{"formula": "TaDySrBaO6", "sg": "F-43m", "xc": "SevenNet-0 (machine-learned potential)", "lowest optical phonon at the zone centre (negative if imaginary) [cm⁻¹]": -141.5}
{"formula": "antifluorite Li2Te", "sg": "Fm-3m", "xc": "HSE06@PBE", "calculated smallest direct gap [eV]": 3.937}
{"formula": "NiGe", "sg": "P6_3/mmc", "xc": "PBE", "bulk modulus [GPa]": 137}
{"formula": "ordered Sc0.6In0.4N", "sg": "I4/mmm", "xc": "PET-OMat-S+D3(BJ) (machine-learned potential)", "bulk modulus [GPa]": 188}
{"formula": "Cu3Co3Mg2C2", "sg": "P-4m2", "case": "pressurized to 5 GPa", "xc": "r2SCAN", "density of states within about 0.2 eV of the Fermi level [states/eV per atom]": 0.529}
{"formula": "AuNi2Ir", "sg": "Pmmm", "case": "pressurized to 1.5 GPa", "xc": "PBE", "longest distance from Ir to its first shell of neighbours [Å]": 2.783, "change in volume [%]": -0.755}
{"formula": "CaTiO3", "sg": "P4mm", "measured": "CaTiO3 (Pnma): band gap 3.4 eV (single crystal)", "xc": "HSE06", "calculated band gap [eV]": 3.77}
{"formula": "ordered In0.5Ga0.5N", "sg": "Pmc2_1", "case": "+1.5% axial strain along [010] at fixed cross-section", "xc": "GFN1-xTB (tight binding)", "energy relative to the unstrained cell [meV/atom]": 1.438, "uniaxial stress, positive in tension [GPa]": 2.046}
{"formula": "ZrNiSi2", "sg": "P4/mmm", "case": "on the lattice of TiNiSi2", "xc": "PBEsol", "calculated band gap [eV]": 0.00}
{"formula": "MnZnNa2O4", "sg": "P-6m2", "xc": "PBE", "magnetic moment [μB/atom]": 0.36}
{"formula": "TiHf2Se6", "sg": "P-3m1", "case": "in the unit cell of Hf2ZrSe6", "xc": "HSE06", "calculated smallest direct gap [eV]": 0.797}
{"formula": "LiSnTeSe", "sg": "R3m", "xc": "PBE", "volume [Å³/atom]": 25.2}
{"formula": "CsCl-type AlPd", "case": "+1% equibiaxial strain in (110), other strain components zero", "xc": "PBE", "density of states within about 0.2 eV of the Fermi level [states/eV per atom]": 0.326, "mean Fermi velocity [10⁵ m/s]": 10.36, "energy relative to the unstrained cell [meV/atom]": 3.082, "mean in-plane stress, positive in tension [GPa]": 3.355}
{"formula": "Ga2InN2As", "sg": "P3m1", "case": "pressurized to 6 GPa", "xc": "r2SCAN", "calculated band gap [eV]": 0.00}
{"formula": "SnMgO3", "sg": "P4mm", "xc": "PBEsol+U", "volume [Å³/atom]": 13.9}
{"formula": "CuAlSiSe4", "sg": "I-4", "case": "-1.5% biaxial strain in the (001) plane", "xc": "PET-OMat-S (machine-learned potential)", "energy relative to the unstrained cell [meV/atom]": 2.274, "mean in-plane stress, positive in tension [GPa]": -1.051}